Simulation summary

We ran PET-OMat-S+D3(BJ) (machine-learned potential) on CsCu2Cl3 (Cmcm, orthorhombic) (+0.8% (001) biaxial strain) and found that its volume is 26 Å³/atom. Experimentally, unstrained CsCu2Cl3 (Cmcm) has a volume of 26.35 Å³/atom (diffraction).

We ran PBEsol on MgNiCr4O8 (F-43m) (+1.2% biaxial strain in the (111) plane) and found that its volume is 10 Å³/atom.

When Cs2SnBrClI4 (I4mm) (+1.5% biaxial strain in the (001) plane) is calculated with PBEsol, the volume is 41 Å³/atom.

We ran PET-OMAD-S (machine-learned potential) on Na4Au2SbAs (Amm2, orthorhombic) and found that its volume is 24 Å³/atom.